| compound | space group | system | method | remark | result | expt. |
|---|---|---|---|---|---|---|
| trigonal Ge2SbAlTe5 | No. 156 | - | rev-vdW-DF2 | - | energy of formation -0.17 eV/atom | - |
| rock-salt RbBr | Fm-3m | at 1 GPa | revTPSS | - | hole mass (harmonic mean over directions) 1.438 m_e | - |
| orthorhombic Sr2Cu3InO7 | No. 47 | +1% uniaxial strain parallel to [001] | PBE | - | density of states within about 0.4 eV of the Fermi level 0.258 states/eV per atom; energy relative to the unstrained cell 0.497 meV/atom; uniaxial stress, positive in tension 1.303 GPa | - |
| tetragonal KYZr2O6 | No. 123 | - | HSE06@PBE | - | calculated band gap 4.59 eV | - |
| tetragonal Ta3Mo3N4 | No. 99 | -0.5% uniaxial strain parallel to [110] | SevenNet-0 (machine-learned potential) | - | volume 11.7 Å³/atom | - |
| rhombohedral NiAl4 | No. 166 | - | EAM (force field) | doubtful: it relaxed to a cell whose proportions differ from the given one's by over 8% | volume 15.6 Å³/atom | - |
| rhombohedral LiNbO3 | No. 161 | - | PBE | - | bulk modulus 103 GPa | bulk modulus = 115.4 GPa (single crystal, 298 K, constant E, Reuss value from measured single-crystal elastic constants) |
| WC-type NbN | P-6m2 | +3% uniaxial strain along [1-100] | PBE | - | volume 11.3 Å³/atom | unstrained NbN (P-6m2): volume = 10.44 Å³/atom (diffraction) |
| cubic LaAlO3 | - | +4.5% biaxial (111) strain at constant perpendicular cell length | PET-MAD-S 1.6 (machine-learned potential) | - | lowest optical phonon at the zone centre (negative if imaginary) 47.09 cm⁻¹ | - |
| trigonal Cd6S5Se | No. 156 | - | Stillinger-Weber (force field) | - | elastic constant C44 36.97 GPa; Poisson's ratio (Hill average) 0.229; longitudinal speed of sound in a polycrystal 4.745 km/s; transverse speed of sound in a polycrystal 2.815 km/s; elastic Debye temperature 316.1 K | - |
| tetragonal CsK3Mn2F12 | No. 115 | - | PBE+U | - | energy of formation -2.91 eV/atom | - |
| PbGe2S3 | Immm | - | r2SCANh | - | calculated band gap 0.46 eV | - |